Compound	Space group	Case	Functional	Remark	Result	lab value
NbSiC2	P3m1, no. 156	+1.6% equibiaxial strain in (0001)	PET-OMat-S (machine-learned potential)	-	E(ε) − E(0) 6.608 meV atom⁻¹; mean biaxial stress (tension positive) 5.086 GPa	-
MgZnO2	P3m1, no. 156	-	PBE	-	lowest q = 0 optical phonon frequency ν_opt (minus sign if imaginary) 129.8 1/cm; average high-frequency dielectric constant 3.770	-
SbAl5PAs5	Cm, no. 8	-	GFN1-xTB (tight binding)	-	average volume per atom 20.9 A^3/atom	-
Ti3Mn3InAs	Amm2, no. 38	-	LDA	-	magnetization M 0.54 μB/atom	-
MgCrVO5	C2/c	-	r2SCAN	-	magnetization M 0.38 μB/atom	-
Pb6S3Se2Te	P2/m, no. 10	-	PBEsol	-	calculated band gap 0.00 eV	-
Eu2Fe15Ga2B3	R-3m, no. 166	-	PBE+U	-	average volume per atom 12.9 A^3/atom	-
hexagonal boron nitride	-	uniaxial ε_[11-20] = +2.4%, ε⊥ = 0	HSE06@PBE	-	calculated Eg (direct) 4.697 eV	BN (hexagonal (layered), P63/mmc): smallest direct gap = 6.42 eV (film, 300 K, photocurrent excitation spectroscopy)
GaAlAsSb	P3m1	at 4 GPa	LDA	-	calculated band gap 0.00 eV	-
TaFeSb	F-43m, no. 216	lattice parameters set to VFeSb values	PBE	without LO-TO splitting	highest optical phonon frequency at Γ 311 1/cm	-
Ba2SrZr3O9	Cmmm, no. 65	-	PBE	doubtful	mh* (harmonic average over directions) 1.183 m0	-
HfSi3O8	Immm, no. 71	-	PBEsol	-	mh* (harmonic average over directions) 1.529 m0	-
LaAlNb2O8	C2, no. 5	-	LDA	-	mean bond length between the Al site and its 8 nearest neighbours 2.439 Å	-
1T-HfSe2	P-3m1	-1.5% biaxial strain in the (0001) plane	optB86b-vdW	-	average volume per atom 24.3 A^3/atom	-
Sc3InAl2N6	Cm, no. 8	-1.5% equibiaxial strain in (001)	PBEsol	doubtful	total (electronic + ionic) dielectric constant 34.8	-
GaAl5N6	P31m, no. 157	-1% equibiaxial strain in (11-20)	PBE	-	strain along the (11-20) plane normal 0.608 %	-
antimony(III) telluride (Sb2Te3)	-	2D sheet, +1% in-plane biaxial strain	r2SCAN	-	E_vac − E_CBM 4.40 eV	-
Ba2SnTiO6	P4mm, no. 99	relaxed from Pm	r2SCAN	-	calculated Eg (direct) 3.486 eV	-
Ga3AlP4	P-4m2, no. 115	-	PBE	-	average volume per atom 20.9 A^3/atom	-
LiAg2SbI6	P4/m	-	PBE	-	average volume per atom 38.5 A^3/atom	-
LiAgF2	R-3m, no. 166	-	PBE+D3(BJ)	-	average high-frequency dielectric constant 3.779; polarization-averaged long-wavelength refractive index 1.944; birefringence (ne − no) -0.250	-
In5AlSb6	P3m1, no. 156	-	PET-OMat-S (machine-learned potential)	-	formation energy -0.11 eV/atom	-
Mn2ZrTiO6	R3, no. 146	+3.6% biaxial strain in (0001), no Poisson relaxation	rigid-ion Morse (force field)	not the ground state	E(ε) − E(0) 30.00 meV atom⁻¹; mean biaxial stress (tension positive) 10.36 GPa	-
Ga5AlAs6	Cm, no. 8	-0.5% equibiaxial strain in (001)	mBJ	-	calculated band gap 1.55 eV	-
CdZnS2	Cm	+1% uniaxial strain along [001]	PBEsol	-	distance from sulfur to the furthest atom in its first coordination sphere 2.520 Å; average strain perpendicular to the loading direction -0.345 %	-
SiC	P-6m2	-	r2SCAN	doubtful: it includes the strain energy of another functional's geometry	formation energy 1.12 eV/atom	SiC (F-43m): formation enthalpy = -73.1 kJ/mol (give or take 0.033, at 298 K)
PdAu3	P-6m2	-	LDA	-	single-crystal elastic constant C13 140.5 GPa; single-crystal elastic constant C33 279.9 GPa; single-crystal elastic constant C44 24.45 GPa; polycrystalline Poisson's ratio ν (Hill average) 0.412; longitudinal wave speed cL in a polycrystal 3.700 km/s; transverse wave speed cT in a polycrystalline solid 1.433 km/s	-
CoAl3	Pm-3m	-	CHGNet 0.3.0 (machine-learned potential)	-	average volume per atom 13.7 A^3/atom	-
Sc3In2N5	C2/m	-	RPBE	doubtful: it includes the strain energy of another functional's geometry	formation energy -0.81 eV/atom	-
WPCl	-	2D sheet, +4% in-plane biaxial strain	PBE	-	E(ε) − E(0) 33.91 meV atom⁻¹; average in-plane stress σ2D (+ tensile, − compressive) 4.344 N/m	-
TaNbO5	P21/m	-	PBEsol	-	lattice parameter a 3.900 Å; b-axis length 3.832 Å; c-axis length 12.96 Å; density ρ 6.069 g/cm^3; nearest-neighbor distance averaged over all atoms 1.889 Å; cell angle beta (conventional cell) 90.11 °	-
TaVO4	P-42_1m, no. 113	spin polarization neglected	r2SCAN+rVV10	-	DOS within ~0.4 eV of EF 0.723 states/eV per atom	-